Crystal & Space group & Case & expt. & Method & Volume [Å³/atom] \\
\hline
hexagonal AlGaIn₂Se₆ & P6̄m2 & - & - & LDA & 23.7 \\
Ba3Sn2Te7 & I4/mmm & at 2 GPa & - & PBEsol & 34.3 \\
cubic IrMoSi & F4̄3m & - & - & r²SCAN & 16.5 \\
Ba2YNbO6 & Fm-3m & - & volume 14.99 Å³/atom (diffraction) & r²SCAN & 15.1 \\
Na4SnO3 & Cc & -1.6% biaxial strain in the (100) plane & - & PBEsol+D3(BJ) & 15.6 \\
trigonal GaInP₂ & P3m1 & -1.2% (0001) biaxial strain & - & r²SCAN & 22.5 \\
hexagonal C₂SiZr & P6₃mc & uniaxial strain ε = -0.75% along [0001] & - & r²SCAN & 13.3 \\
monoclinic GePdPtSi & Pm & - & - & PBEsol & 15.4 \\
cubic AsGaMo₆ & Pm3̄ & - & - & PET-MAD-S 1.6 (machine-learned potential) & 15.1 \\
trigonal SSe₃Ti₂ & P3̄m1 & ordered P3̄m1 structure with 25% unlike-atom pairs & - & vdW-DF-C09 & 20.2 \\
rhombohedral Cd₂Ga₃InO₈ & R3̄m & - & - & MACE-MPA-0 (machine-learned potential) & 12.5 \\
hexagonal C₂NbSi & P6₃mc & - & - & r²SCAN & 12.3 \\
trigonal HfN₂W & P3̄m1 & - & - & MACE-MPA-0 (machine-learned potential) & 11.0 \\
tetragonal Fe₃La₄MnSi₄ & P4̄m2 & - & - & PET-OMat-S (machine-learned potential) & 20.5 \\
monoclinic HfN₇V₂Zr₄ & Cm & -2% (001) biaxial strain & - & PBEsol & 10.6 \\
trigonal BSn₂Ta & P3m1 & - & - & PBEsol & 20.3 \\
tetragonal GeO₂Sn & P4/nmm & +3% (001) biaxial strain & - & LDA & 15.6 \\
Fe5Co2MnNi2 & P4/mmm & -2% uniaxial strain along [100] & - & CHGNet 0.3.0 (machine-learned potential) & 11.3 \\
monoclinic AgAu₆RbS₄ & Cm & - & - & PBE & 27.7 \\
Hf5C2N3 & R-3m & -3% biaxial strain in the (0001) plane & - & SevenNet-l3i5 (machine-learned potential) & 11.6 \\
trigonal As₂In₆P₃Sb & P3m1 & - & - & PBE & 29.0 \\
wurtzite CdS & P6₃mc & - & volume 25.12 Å³/atom (diffraction) & PET-MAD-S 1.6+D3(BJ) (machine-learned potential) & 25.0 \\
tetragonal BaOSeSr & P4/mmm & under 2 GPa & - & PBE & 26.5 \\
monoclinic Al₃AsGa₃N₅ & Cm & +1% (001) biaxial strain & - & PBE & 13.0 \\